First-principles data

BaGe (Cmcm) (uniaxial strain ∥ [001]: -1%) was studied in DFT (PBEsol), where its lattice constant a equals 5.014 Å, its lattice constant b equals 12.05 Å, its lattice constant c equals 4.205 Å, its density equals 5.491 g/cm³, its mean distance to the nearest neighbour equals 3.001 Å and its shortest distance from Ge to its first shell of neighbours equals 2.607 Å. When BaGe (Cmcm) is measured, a = 5.057, b = 11.942, c = 4.299 Å (diffraction, on the paper's own axes).
Within DFT (PBEsol), MoGeSi (Pnma) (biaxially strained by -1.2% in the (001) plane) is found to have a lattice constant a of 6.125 Å, a lattice constant b of 3.324 Å, a lattice constant c of 8.539 Å, a density of 7.514 g/cm³, a mean distance to the nearest neighbour of 2.522 Å and a shortest distance from Ge to its first shell of neighbours of 2.496 Å.
Within DFT (PBE), Hf3ZrTi2N6 (Pm) is found to have a lattice constant a of 5.472 Å, a lattice constant b of 3.157 Å, a lattice constant c of 7.732 Å, a density of 10.03 g/cm³, a mean distance to the nearest neighbour of 2.199 Å and a β of the conventional cell of 90.15 °.
Within DFT (PBEsol), Rb4TiPtBr12 (P-3m1) (+0.8% biaxial strain in the (0001) plane) is found to have a lattice constant a of 7.317 Å, a lattice constant c of 12.62 Å, a density of 4.380 g/cm³, a mean distance to the nearest neighbour of 2.724 Å, a shortest distance from Br to its first shell of neighbours of 2.474 Å and a longest distance from Br to its first shell of neighbours of 2.504 Å.
Al3GaSb4 (P-43m) (1.5 GPa) was studied in DFT (PBE), where its lattice constant a equals 6.168 Å, its density equals 4.513 g/cm³, its mean distance to the nearest neighbour equals 2.670 Å, its shortest distance from Sb to its first shell of neighbours equals 2.670 Å, its longest distance from Sb to its first shell of neighbours equals 2.671 Å and its change in volume equals -2.858 %.
Within r2SCAN meta-GGA, GaAlP2 (P3m1) is found to have a lattice constant a of 3.851 Å, a lattice constant c of 12.68 Å, a density of 3.234 g/cm³, a mean distance to the nearest neighbour of 2.362 Å, a shortest distance from Al to its first shell of neighbours of 2.361 Å and a longest distance from Al to its first shell of neighbours of 2.376 Å.
SiGe15 (P3m1) (biaxially strained by +2% in the (0001) plane) was studied in DFT (PBEsol), where its lattice constant a equals 4.084 Å, its lattice constant c equals 26.02 Å, its density equals 4.939 g/cm³, its mean distance to the nearest neighbour equals 2.466 Å, its shortest distance from Si to its first shell of neighbours equals 2.433 Å and its longest distance from Si to its first shell of neighbours equals 2.472 Å.
BaMnF4 (Cmc21) was studied in PBE+U, where its lattice constant a equals 4.265 Å, its lattice constant b equals 15.48 Å and its lattice constant c equals 6.050 Å. In the lab, it shows a = 4.237, b = 15.17, c = 6.021 Å (296 K, diffraction, on the paper's own axes).